Q: What does PET-OMat-S (machine-learned potential) give for TiZnGa (P-6m2)?
A: The cell volume per atom is 15.5 A^3/atom.

Task: estimate the PBEsol result for Sc4Cr2MnReC2Si4 (P1).
Answer: cell volume per atom 14.1 A^3/atom

Q: What does HISS give for Hf5NbB4 (P4/m)?
A: The cell volume per atom is 14.3 A^3/atom.

Task: estimate the r2SCAN result for BaSc4Al5 (P4/mmm).
Answer: cell volume per atom 21.7 A^3/atom

Q: What does HSE06 give for Zn2CdHgTe3Se (Cm)?
A: The cell volume per atom is 30.5 A^3/atom.

Q: What does PBEsol give for RuPd8 (I4/mmm) (remark: doubtful: the cells may be in different spin or electronic states, so their differences needn't come from the stated change)?
A: The cell volume per atom is 14.5 A^3/atom.

Q: What does PET-MAD-S 1.6+D3(BJ) (machine-learned potential) give for WMoSSe3 (P21/m)?
A: The cell volume per atom is 20.1 A^3/atom.

Task: estimate the PBEsol result for Tl2PtBr4 (P4/mmm).
Answer: cell volume per atom 32.9 A^3/atom

Q: What does PBEsol give for Ti2MoAl3 (Cmmm)?
A: The cell volume per atom is 15.4 A^3/atom.

Task: estimate the PBEsol result for Mg2Zn4In3GaO12 (Pm).
Answer: cell volume per atom 12.4 A^3/atom

Q: What does optPBE-vdW give for cobalt metal (Co) (P6/mmm)?
A: The cell volume per atom is 11.1 A^3/atom.
Experiment gives Co (Fm-3m) a volume of 11.13 Å³/atom (291 K, diffraction).

Task: estimate the r2SCAN result for AuHgS (C2/m).
Answer: cell volume per atom 25.0 A^3/atom

Q: What does PBEsol give for Zr2Fe8Si3Ge (Amm2)?
A: The cell volume per atom is 12.4 A^3/atom.

Task: estimate the r2SCAN result for InAl4P4Sb (Imm2).
Answer: cell volume per atom 23.0 A^3/atom

Task: estimate the PBEsol result for BaMgIn2Ga2 (P-3m1).
Answer: cell volume per atom 25.2 A^3/atom

Task: estimate the MACE-MPA-0 (machine-learned potential) result for Cd4ZrSc3Bi4 (I-42m).
Answer: cell volume per atom 26.1 A^3/atom

Task: estimate the r²SCAN+D3(BJ) result for SnSTe (Pmc21).
Answer: cell volume per atom 27.8 A^3/atom

Task: estimate the rev-vdW-DF2 result for Ta2CrS6 (P-31m).
Answer: cell volume per atom 18.8 A^3/atom

Q: What does PET-OMat-S (machine-learned potential) give for MoCrAs2P2 (Cm)?
A: The cell volume per atom is 15.0 A^3/atom.

Q: What does SevenNet-0 (machine-learned potential) give for AgPS (Pnma)?
A: The cell volume per atom is 21.9 A^3/atom.

Task: estimate the r2SCAN result for BeGeSb2 (I-42d).
Answer: cell volume per atom 25.4 A^3/atom

Q: What does r2SCAN give for Cd2Ir2Al3Sn (Cm)?
A: The cell volume per atom is 18.3 A^3/atom.

Q: What does MACE-MPA-0 (machine-learned potential) give for SrTaNiAs2 (F222)?
A: The cell volume per atom is 21.3 A^3/atom.

Q: What does PBEsol give for Al5N2AsSb2 (Imm2)?
A: The cell volume per atom is 17.1 A^3/atom.